Within HSE06, pyrite-type GeN2 (uniaxial [111] strain of -3%) is found to have a computed smallest direct gap of 4.823 eV, a median energy of the optical transitions of 10.61 eV, an energy relative to the unstrained cell of 16.07 meV/atom and a uniaxial stress, positive in tension of -20.12 GPa.
Within HSE06, Ge3SiC4 (P-6m2) (-2% uniaxial strain along [11-20]) is found to have a computed smallest direct gap of 2.343 eV.
Within PBEsol, PtZn8 (I4/mmm) (under biaxial strain of +2% in the (001) plane, other dimensions fixed) (remark: doubtful) is found to have an energy relative to the unstrained cell of 6.812 meV/atom.
Within HSE06, RbTlSc2Se4 (P-6m2) is found to have an energy of formation of -1.6 eV/atom.
Within r2SCAN, KTlCdHfS4 (I222) is found to have a volume of 26 Å³/atom.
Ba2Ag2SnSe4S (Cm) was studied in r2SCAN, where its computed band gap equals 0.0 eV.
SeO3 (P-421c) was studied in SevenNet-l3i5+D3(BJ) (machine-learned potential), where its volume equals 15 Å³/atom. Measurements on it find a volume of 15.32 Å³/atom (diffraction).
Within PET-OMAD-S (machine-learned potential), CaScAgTe3 (Cmcm) is found to have a bulk modulus of 42 GPa.
Sc3TiN2 (P63/mmc) (6 GPa) was studied in LAK, where its density of states within about 0.4 eV of the Fermi level equals 0.575 states/eV per atom.
LuAuTe2 (R-3m) was studied in r2SCAN, where its density of states within about 0.2 eV of the Fermi level equals 0.052 states/eV per atom.
WPtNi2Ge2 (P4mm) was studied in PET-OMat-S (machine-learned potential), where its lowest optical phonon at the zone centre (negative if imaginary) equals 73.55 cm⁻¹.
Cu2ZnZrSe4 (I-42m) was studied in vdW-DF-cx, where its lowest optical phonon at the zone centre (negative if imaginary) equals 35.79 cm⁻¹.
MgNi2Al (P4/mmm) was studied in MACE-MPA-0 (machine-learned potential), where its volume equals 13 Å³/atom.
Within HSE06+D3(BJ), C26H10N4Te4 (P-1) (remark: doubtful) is found to have a mean electron mass of 1.38 m_e.
palladium disulfide (Pnnm) (biaxially strained by +1.2% in the (100) plane) was studied in LDA, where its density of states within about 0.2 eV of the Fermi level equals 0.543 states/eV per atom.
Within DSH, Ba3W2O9 (R-3m) (at 6 GPa) is found to have a computed smallest direct gap of 5.116 eV.
Within HSE06, LiRhSi2 (P21/m) is found to have a volume of 14 Å³/atom.
Within r2SCAN+D3(BJ), ZrSn3S5Te3 (P3m1) is found to have a volume of 26 Å³/atom.
vanadium(IV) sulfide (Pa-3) was studied in r2SCAN+D3(BJ), where its bulk modulus equals 98 GPa.
InTaP2O8 (C2/m) was studied in mBJ (remark: doubtful), where its mean electron mass equals 1.61 m_e.
Within r2SCAN+D3(BJ), selenium disulphide (Pa-3) is found to have a density of states within about 0.4 eV of the Fermi level of 0.327 states/eV per atom and an energy relative to the R-3m structure of 235.6 meV/atom.
Within PBEsol, CrRu2Ir6 (C2/m) is found to have a density of states within about 0.2 eV of the Fermi level of 0.897 states/eV per atom.
Ge4SeTe3 (Pmc21) (biaxially strained by -1.5% in the (001) plane) was studied in GW (G0W0 from r2SCAN), where its computed band gap equals 0.2 eV.
Within LDA, LiAsO2 (P4/nmm) (remark: doubtful) is found to have a hole mass (harmonic mean over directions) of 0.313 m_e.